## Ti3SiC2 (P63/mmc)
r2SCAN results
incompressibility: 193 GPa
experiment: bulk modulus 206 GPa (diamond-anvil cell XRD)

## orthorhombic palladium selenide (Pd2Se) (Pnma)
r2SCAN+rVV10 results
incompressibility: 124 GPa

## monoclinic GaPSe2S2 (C2)
r2SCAN+rVV10 results
incompressibility: 28 GPa

## PbPr2S4 (I-42d)
r2SCAN+rVV10 results
incompressibility: 76 GPa